First-principles data

CoFeN2 (P-4m2) by GGA-PBEsol (remark: without LO-TO splitting) => highest phonon wavenumber at q = 0 (without LO–TO splitting) 683 1/cm
B2NP (#187) by rev-vdW-DF2 (remark: without LO-TO splitting) => highest phonon wavenumber at q = 0 (without LO–TO splitting) 1334 1/cm
MoN (molybdenum mononitride) (#194), in the unit cell of NbN by GGA-PBE (remark: without LO-TO splitting) => highest phonon wavenumber at q = 0 (without LO–TO splitting) 509 1/cm
PdPt2Co3 (#123) by EAM (force field) (remark: without LO-TO splitting) => highest phonon wavenumber at q = 0 (without LO–TO splitting) 251 1/cm
cubic titania (#225) by GGA-PBE (remark: without LO-TO splitting) => highest phonon wavenumber at q = 0 (without LO–TO splitting) 561 1/cm; vs measured: TiO2 (rutile, P42/mnm): highest zone-centre phonon 826 cm⁻¹ (single crystal, B2g mode)
GaInTe2 (#140), (001) plane strained biaxially by +3.6%, remaining dimensions unchanged by GGA-PBE (remark: without LO-TO splitting) => highest phonon wavenumber at q = 0 (without LO–TO splitting) 211 1/cm
rammelsbergite (nickel diarsenide) (#58) by r²SCAN (remark: without LO-TO splitting) => highest phonon wavenumber at q = 0 (without LO–TO splitting) 292 1/cm
ZnHfO3 (R3c) by GGA-PBEsol (remark: without LO-TO splitting) => highest phonon wavenumber at q = 0 (without LO–TO splitting) 757 1/cm
Ag2LiAs (#225) by SevenNet-l3i5 (machine-learned potential) (remark: without LO-TO splitting) => highest phonon wavenumber at q = 0 (without LO–TO splitting) 276 1/cm
Fe2BiTiO6 (#146) by MACE-MPA-0 (machine-learned potential) (remark: without LO-TO splitting) => highest phonon wavenumber at q = 0 (without LO–TO splitting) 609 1/cm
1T-tin(IV) selenide by vdW-DF-C09 (remark: without LO-TO splitting) => highest phonon wavenumber at q = 0 (without LO–TO splitting) 234 1/cm
ZnHgSTe (#25), (001) plane strained biaxially by +1.6%, remaining dimensions unchanged by PET-OMat-S+D3(BJ) (machine-learned potential) (remark: without LO-TO splitting) => highest phonon wavenumber at q = 0 (without LO–TO splitting) 225 1/cm
KNaO (F-43m) by PW91 (remark: without LO-TO splitting) => highest phonon wavenumber at q = 0 (without LO–TO splitting) 239 1/cm
LiSbS2 (#166) by PBE+D3 (remark: without LO-TO splitting) => highest phonon wavenumber at q = 0 (without LO–TO splitting) 285 1/cm
Hf4S7Se (#156) by PBE+D3(BJ) (remark: without LO-TO splitting) => highest phonon wavenumber at q = 0 (without LO–TO splitting) 328 1/cm
CuTa (#221), input structure in space group P4/mmm by PET-OMat-S (machine-learned potential) (remark: without LO-TO splitting) => highest phonon wavenumber at q = 0 (without LO–TO splitting) 155 1/cm
omega-phase titanium, under biaxial strain of +1% in the (10-10) plane by MEAM (force field) (remark: without LO-TO splitting) => highest phonon wavenumber at q = 0 (without LO–TO splitting) 203 1/cm
Sn2SSe (#166) by PET-OMat-S (machine-learned potential) (remark: without LO-TO splitting) => highest phonon wavenumber at q = 0 (without LO–TO splitting) 169 1/cm
InCuSSe (#25), ε_[100] = -1.5%, uniaxial by GGA-PBEsol (remark: without LO-TO splitting) => highest phonon wavenumber at q = 0 (without LO–TO splitting) 287 1/cm
LiSbSe2, 2D sheet, -1% equibiaxial in-plane strain by MACE-MPA-0+D3(BJ) (machine-learned potential) (remark: without LO-TO splitting) => highest phonon wavenumber at q = 0 (without LO–TO splitting) 257 1/cm
stumpflite (PtSb) by GGA-PBEsol (remark: without LO-TO splitting) => highest phonon wavenumber at q = 0 (without LO–TO splitting) 188 1/cm
NbP (I41md) by GGA-PBEsol (remark: without LO-TO splitting) => highest phonon wavenumber at q = 0 (without LO–TO splitting) 391 1/cm; vs measured: highest zone-centre phonon 389.2 cm⁻¹ (non-centrosymmetric body-centred tetragonal (NbAs type), single crystal, 300 K, polarized micro-Raman)
cubic zirconium oxide, at a pressure of 4 GPa by r²SCAN (remark: without LO-TO splitting) => highest phonon wavenumber at q = 0 (without LO–TO splitting) 587 1/cm; vs measured: ZrO2 (monoclinic, P21/c) at ambient pressure: highest zone-centre phonon 757 cm⁻¹ (highest Raman-active mode, Raman spectroscopy)
LaCsS2 (#166), (0001) plane strained biaxially by +3%, remaining dimensions unchanged by GGA-PBEsol (remark: without LO-TO splitting) => highest phonon wavenumber at q = 0 (without LO–TO splitting) 223 1/cm